DFT results

r2SCAN+rVV10 run on HfSn3S3Se5 (space group P3m1, no. 156) finished: mean electron mass = 0.51 m_e
rigid-ion Morse (force field) run on Sr2MnO3 (space group Immm, no. 71), +1% uniaxial strain along [010] (remark: doubtful: it relaxed to a cell whose proportions differ from the given one's by over 8%) finished: energy relative to the unstrained cell = 0.689 meV/atom, uniaxial stress, positive in tension = 1.385 GPa
r2SCAN+SOC run on InAsS (space group P21/m, no. 11), +2.4% uniaxial strain along [100] finished: volume = 22.6 Å³/atom
DFT-r2SCAN run on SnGe4Se4Te (space group R3m) finished: lowest optical phonon at the zone centre (negative if imaginary) = 33.62 cm⁻¹
DFT-r2SCAN run on strontium pyroantimonate (space group Imma, no. 74), -2.4% biaxial strain in the (001) plane, other dimensions held finished: mean distance to the nearest neighbour = 2.031 Å, shortest distance from O to its first shell of neighbours = 1.924 Å, longest distance from O to its first shell of neighbours = 1.992 Å
vdW-DF3-opt1 run on GaAl2PAs2 (space group I-4m2), +1% uniaxial strain along [001] finished: volume = 22.1 Å³/atom
DFT (LDA) run on In3AlP2N2 (space group Cmm2, no. 35) finished: volume = 18.2 Å³/atom
PBEsol+DMFT run on TiNbO4 (space group I-4m2, no. 119), +1% uniaxial strain along [001] finished: largest lasting moment of a d shell in the paramagnet = 0.771 μB, largest instantaneous moment of a d shell = 1.355 μB, mass enhancement of the quasiparticles = 3.341
DFT-r2SCAN run on Mg2TeS (space group Cm) finished: energy of formation = -1.33 eV/atom
DFT-HSE06 run on BaAg2Se2 (space group I4/mmm) finished: energy of formation = -1.02 eV/atom
DFT-PBEsol run on RbBiTe2 (space group R-3m, no. 166) finished: elastic constant C13 = 19.68 GPa, elastic constant C33 = 44.60 GPa, elastic constant C44 = 18.87 GPa, Poisson's ratio (Hill average) = 0.270, longitudinal speed of sound in a polycrystal = 2.821 km/s, transverse speed of sound in a polycrystal = 1.583 km/s
rVV10 run on SrH2Se2 (space group C2/m) finished: highest zone-centre vibration of the computed cell = 2278 cm⁻¹
r2SCAN+D3(BJ)-ATM run on rock-salt strontium oxide, +1.6% biaxial strain in the (001) plane finished: energy relative to the unstrained cell = 5.444 meV/atom, mean in-plane stress, positive in tension = 3.073 GPa
MACE-MPA-0+D3(BJ) (machine-learned potential) run on Sr3Ca5As4 (space group C2, no. 5), +3.38% shear strain between [010] and [001] finished: energy relative to the unstrained cell = 2.620 meV/atom, shear stress = 0.865 GPa
PET-OMAD-S (machine-learned potential) run on SrGaAs (space group P3m1) finished: energy of formation = -0.71 eV/atom
DFT-HSE06 run on PTe (space group I4/mmm) finished: lowest optical phonon at the zone centre (negative if imaginary) = -127.2 cm⁻¹
DFT-PBEsol run on Zr2MoSe3Te3 (space group P3m1) finished: density of states within about 0.2 eV of the Fermi level = 0.356 states/eV per atom
rVV10 run on TiSnSe4 (space group P-3m1, no. 164) finished: volume = 24.9 Å³/atom
r2SCAN+D3(BJ) run on monoclinic gallium telluride (space group C2/m, no. 12), +3% uniaxial strain along [010] finished: lattice constant a = 17.30 Å, lattice constant b = 4.208 Å, lattice constant c = 10.54 Å, density = 5.314 g/cm³, mean distance to the nearest neighbour = 2.541 Å, shortest distance from Te to its first shell of neighbours = 2.640 Å; vs expt.: GaTe (C2/m): a = 17.404, b = 4.077, c = 10.456 Å (on the paper's own axes); unstrained GaTe (monoclinic, C2/m): density = 5.44 g/cm³
WC run on NbAu (space group Cmme, no. 67) finished: energy of formation = -0.14 eV/atom
DFT-r2SCAN run on InSnF5 (space group Immm, no. 71), -1.5% biaxial strain in the (001) plane finished: lowest optical phonon at the zone centre (negative if imaginary) = -25.69 cm⁻¹, mean electronic relative permittivity = 2.638, long-wavelength refractive index (mean over directions) = 1.624
PET-OMAD-S (machine-learned potential) run on Ti4ZnInO2 (space group P-6m2, no. 187), +2.4% biaxial strain in the (10-10) plane, other dimensions held finished: lowest optical phonon at the zone centre (negative if imaginary) = 63.23 cm⁻¹
DFT-HSE06 run on NaAgTiF6 (space group P312, no. 149) (remark: doubtful) finished: hole mass (harmonic mean over directions) = 8.694 m_e
MACE-MPA-0 (machine-learned potential) run on ScInBiO2 (space group I4mm, no. 107), +1.2% biaxial strain in the (001) plane finished: energy relative to the unstrained cell = 2.219 meV/atom, mean in-plane stress, positive in tension = 1.539 GPa
WC run on Ba3SrCa4Sn4 (space group Pm, no. 6) (remark: doubtful: it includes the strain energy of another functional's geometry) finished: energy of mixing from BaCaSn and SrCaSn in the Pnma structure = 2.136 meV/atom
PET-OMat-S (machine-learned potential) run on CoPdNi4 (space group P3m1), -1.2% uniaxial strain along [11-20] (remark: without LO-TO splitting) finished: top optical phonon = 288 cm-1
LDA (VWN) run on CaEuSn4 (space group P2/m, no. 10) finished: density of states within about 0.4 eV of the Fermi level = 0.879 states/eV per atom, spin polarisation near the Fermi level = 81.51 %, largest spin moment on one atom = 6.810 μB
PET-OMat-S (machine-learned potential) run on RuNiGe2 (space group Fm-3m, no. 225) finished: energy of formation = -0.01 eV/atom
DFT-HSE06 run on AuPt3 (space group I4/mmm, no. 139) finished: density of states within about 0.2 eV of the Fermi level = 0.972 states/eV per atom, mean Fermi velocity = 4.090 10⁵ m/s
BEEF-vdW run on Sn3C (space group R-3m, no. 166) (remark: doubtful) finished: mean Fermi velocity = 8.955 10⁵ m/s
DFT-r2SCAN run on Ta6O (space group C2/m), +1.2% biaxial strain in the (001) plane finished: density of states within about 0.2 eV of the Fermi level = 0.488 states/eV per atom, energy relative to the unstrained cell = 4.640 meV/atom, mean in-plane stress, positive in tension = 3.795 GPa
HSE06+D3(BJ) run on W2SeSTe2 (space group P1) finished: hole mass (harmonic mean over directions) = 0.979 m_e, shear modulus (Hill average) = 45.91 GPa, Young's modulus (Hill average) = 110.8 GPa, highest zone-centre vibration of the computed cell = 397.0 cm⁻¹, energy of mixing from WSeTe and WSTe in the Pm structure = 3.790 meV/atom, Poisson's ratio (Hill average) = 0.207